Simulation summary

Cr2S3 (P-1)
functional: HSE06 hybrid DFT
theoretical Eg: 1.5 eV
experiment: Cr2S3 (R-3): band gap = 0.98 eV (powder, UV-Vis absorption)

C10H8Br2Cl2CuN2 (P21/c)
functional: r2SCAN+rVV10
Cl-site Vzz: 13.5 ×10²¹ V/m²
quadrupole asymmetry parameter for chlorine: 0.29
absolute value of eQV_zz/h at the chlorine nucleus: 26.6 MHz
highest NQR transition frequency for Cl: 13.5 MHz

InMgSr4 (P4/mmm)
functional: r2SCAN meta-GGA
magnetic polarization J: 0.031 T
spin polarization ratio at the Fermi level: -17 %

Pd12W (Im-3)
functional: r2SCAN meta-GGA
average QTAIM atomic volume of W: 12.2 Å^3
average QTAIM atomic volume of Pd: 15.8 Å^3

AuNb3 (Cmmm)
functional: r2SCAN meta-GGA
free-carrier plasma energy without interband screening: 5.67 eV
lowest principal unscreened plasma frequency: 4.63 eV
lowest plasmon energy: 11.87 eV
negative of the ratio of the real to the imaginary part of the permittivity at 633 nm: 0.40
solar absorptance at zero transmittance: 33 %
visible transmittance T_vis at a film thickness of 10 nm: 19 %

SnZnTi4N2 (P-6m2)
functional: r2SCAN meta-GGA
resistivity–mean free path product along the worst axis: 35.4 ×10⁻¹⁶ Ω m²

Sn3PdRh2Mg3 (P-62m)
functional: r2SCAN meta-GGA
R(450 nm): 41 %
R(550 nm): 45 %
R(633 nm): 54 %
R(650 nm): 56 %

SrYbAl3O7 (Cmm2)
functional: r2SCAN meta-GGA
magnetic polarization J: 0.076 T